{"compound": "HfZrN2F2", "space_group": "P-4m2, No. 115", "system": "under uniaxial strain of +3% in the [110] direction", "method": "PBEsol", "mean transverse strain ε_trans [%]": -0.524}
{"compound": "hexagonal-diamond germanium", "system": "+2.4% [11-20] uniaxial strain, lateral dimensions fixed", "method": "r2SCAN", "calculated VBM–CBM gap [eV]": 0.00}
{"compound": "titanium dioxide (TiO2)", "space_group": "P3_221, No. 154", "system": "constrained to the GeO2 lattice", "method": "HSEsol", "calculated VBM–CBM gap [eV]": 5.10, "experimental value": "unstrained TiO2 (tetragonal): band gap = 3.1 eV"}
{"compound": "GeSi2C2Sn", "space_group": "P3m1, No. 156", "system": "(0001) biaxial strain, ε∥ = +2.25%, ε⊥ = 0", "method": "PBEsol", "calculated VBM–CBM gap [eV]": 0.00}
{"compound": "CaCdSn2", "space_group": "P4/mmm", "method": "PET-OMat-S (machine-learned potential)", "elastic modulus C44 [GPa]": 14.88, "Hill-averaged Poisson ratio": 0.294, "polycrystalline longitudinal sound velocity [km/s]": 3.300, "isotropic aggregate VS [km/s]": 1.783, "Debye temperature from elastic constants [K]": 199.3}
{"compound": "H2CdGeO4", "space_group": "Pm, No. 6", "system": "(001) biaxial strain, ε∥ = +1%, ε⊥ = 0", "method": "PBEsol", "mean nearest-neighbor separation [Å]": 1.406, "longest Cd–neighbour distance in the first coordination sphere [Å]": 2.834}
{"compound": "ThIr2Si2", "space_group": "P4/nmm, No. 129", "system": "under biaxial strain of +3% in the (001) plane", "method": "LAK", "calculated VBM–CBM gap [eV]": 0.00, "experimental value": "unstrained ThIr2Si2 (P4/nmm): band gap = 0 eV (a metal, no gap)"}
{"compound": "trigonal selenium", "system": "[1-100]–[0001] shear strain: +4.5%", "method": "PBE+D3(BJ)", "mean nearest-neighbor separation [Å]": 2.442, "shortest Se–neighbor distance in the first coordination shell [Å]": 2.440, "longest Se–neighbour distance in the first coordination sphere [Å]": 2.446}
{"compound": "ferrotapiolite (iron(II) tantalate)", "method": "PBE", "atomic volume [Å³ per atom]": 11.9, "experimental value": "volume = 11.58 Å³/atom (diffraction)"}
{"compound": "Li3Cu5O4", "space_group": "C2", "method": "PBEsol", "atomic volume [Å³ per atom]": 12.3}
{"compound": "MnCo", "space_group": "Pm-3m", "method": "PBEsol", "net spin moment [μB/atom]": 2.00}
{"compound": "Ni6InAs", "space_group": "P4/mmm, No. 123", "method": "PBE", "remark": "without LO-TO splitting", "highest optical phonon frequency at Γ [cm^-1]": 274}
{"compound": "La2Mn2O7", "space_group": "Cmc2_1, No. 36", "method": "PBE+U", "length of lattice vector a [Å]": 3.906, "b-axis length [Å]": 25.40, "unit-cell edge length c [Å]": 5.469}
{"compound": "Ni2CoPd", "space_group": "P4/mmm, No. 123", "method": "PBE", "mass per unit volume [g/cm^3]": 9.682, "mean nearest-neighbor separation [Å]": 2.503, "length of lattice vector a [Å]": 2.611, "unit-cell edge length c [Å]": 7.114, "mean distance between the nickel site and the 13 closest atoms [Å]": 2.634}
{"compound": "sodium thioantimonite (Na3SbS3)", "space_group": "R3c, No. 161", "system": "P = 2 GPa", "method": "HSE06@PBE", "calculated Eg^dir [eV]": 3.467}
{"compound": "HfTi2MoO8", "space_group": "Imm2, No. 44", "method": "MACE-MPA-0 (machine-learned potential)", "remark": "without LO-TO splitting", "highest optical phonon frequency at Γ [cm^-1]": 739}
{"compound": "Sr3HfTi2O9", "space_group": "P4/mmm", "method": "PBE", "remark": "doubtful", "hole conductivity effective mass (directional harmonic mean) [m_0]": 1.443}
{"compound": "Co2Ni3Si10", "space_group": "I4/mmm, No. 139", "system": "under biaxial strain of -0.75% in the (001) plane", "method": "PBEsol", "N(E) within ~0.4 eV of EF [states/eV per atom]": 0.177, "total energy per atom referenced to zero strain [meV atom⁻¹]": 1.029, "avg. in-plane stress (+ = tension) [GPa]": -1.734}
{"compound": "Co2NiSi6", "space_group": "C2/m, No. 12", "system": "C2/m configuration", "method": "PBEsol", "N(E) within ~0.4 eV of EF [states/eV per atom]": 0.233, "energy relative to the Immm ordering [meV atom⁻¹]": 1.182}
{"compound": "V3NiP4O16", "space_group": "Pm, No. 6", "method": "PBE+U", "net spin moment [μB/atom]": 0.04}
{"compound": "MnZnSe2", "space_group": "P3m1, No. 156", "system": "under biaxial strain of -0.8% in the (11-20) plane", "method": "AM05", "atomic volume [Å³ per atom]": 24.2}
{"compound": "GaAlNAs", "space_group": "P3m1, No. 156", "system": "under biaxial strain of +2% in the (0001) plane", "method": "PBE", "strain component in the direction normal to (0001) [%]": -1.093}
{"compound": "Co3Cu3Sn2", "space_group": "R-3m, No. 166", "method": "PBEsol", "calculated VBM–CBM gap [eV]": 0.00}
{"compound": "Mg4HfSnO8", "space_group": "P2/m, No. 10", "method": "PBEsol", "average electron effective mass [m_0]": 0.39}